Measurements on SrTiO3 (Pm-3m) find a band gap of 3.2 eV (bulk). B3LYP predicts that SrTiO$_3$ (R3m, rhombohedral) has a calculated bandgap of 3.7 eV.
DFT-PBE predicts that Zr$_4$H$_5$ (P-42m, tetragonal) has a cell volume per atom of 12 Å³ per atom.
When FeGe2 (tetragonal, I4/mcm) at ambient pressure is measured, the density is 7.7 g/cm³. DFT-PBEsol predicts that FeGe$_2$ (Fmmm, orthorhombic) (under 10 GPa) has an a of 4.798 angstrom, a lattice constant b of 8.069 angstrom, a cell length c of 8.084 angstrom, a density ρ of 8.535 g/cm^3, a nearest-neighbor distance averaged over all atoms of 2.445 angstrom and a distance from iron to the closest atom in its first coordination shell of 2.399 angstrom.
DFT-PBEsol predicts that Sc$_6$InN$_7$ (R-3m, rhombohedral) ((0001) plane strained biaxially by -1.5%) has a cell volume per atom of 11 Å³ per atom.
DFT-PBEsol gives SnSi$_4$C (P3m1, trigonal) ((0001) plane strained biaxially by -1.6%) a density of states within about 0.2 eV of the Fermi energy of 0.265 states/eV per atom and a mean in-plane stress σ$_∥$ (positive = tensile) of -0.999 GPa.
In experiments on unstrained Cu2ZnSnS4 (I-4), the volume is 20.02 Å³/atom (293 K, diffraction). DFT-PBE predicts that Cu$_2$ZnSnS$_4$ (I-4, tetragonal) (+4.5% uniaxial deformation along [100]) has a cell volume per atom of 21 Å³ per atom.
PBE+D3(BJ) gives WPtS$_3$Te (P3m1, trigonal) a cell volume per atom of 20 Å³ per atom.
DFT-PBE predicts that CuIn$_2$Sn$_2$ (C2/c, monoclinic) (remark: doubtful: it includes the strain energy of another functional's geometry) has a ΔE$_f$ of 0.0 eV/atom.
PBE+D2 gives YSc$_2$GaN$_4$ (R3m, rhombohedral) (remark: doubtful: it includes the strain energy of another functional's geometry) a ΔE$_f$ of -1.5 eV/atom.
DFT-PBE predicts that trirutile-type Li$_2$TiF$_6$ (-1.5% uniaxial deformation along [100]) has an elastic strain energy of 0.467 meV/atom and a uniaxial stress (tension positive) of -0.908 GPa.
DFT-PBE gives Pd$_2$Na (P6$_3$/mmc, hexagonal) a cell volume per atom of 18 Å³ per atom.
When unstrained KInS2 (C2/c) is measured, the volume is 27.91 Å³/atom (diffraction). DFT-PBEsol gives KInS2 (R-3m) (+0.75% biaxial strain in the (0001) plane) a cell volume per atom of 24 Å³ per atom.
In the lab, TiO2 (P42/mnm) shows a volume of 10.41 Å³/atom (diffraction). rigid-ion Morse (force field) gives TiO$_2$ (P3$_1$21, trigonal) a cell volume per atom of 19 Å³ per atom.
PBE+D3 predicts that K2Hg2BiSb (P-6m2) (at 1 GPa) (remark: doubtful: it relaxed to a cell whose proportions differ from the given one's by over 8%) has a cell volume per atom of 32 Å³ per atom.
DFT-PBEsol gives CoAg (P-6m2, hexagonal) (-3.6% uniaxial deformation along [11-20]) a calculated bandgap of 0.0 eV.
DFT-PBE predicts that hexagonal CsMgCl$_3$ (P6$_3$/mmc, hexagonal) ((0001) plane strained biaxially by -1.5%) has a cell volume per atom of 29 Å³ per atom.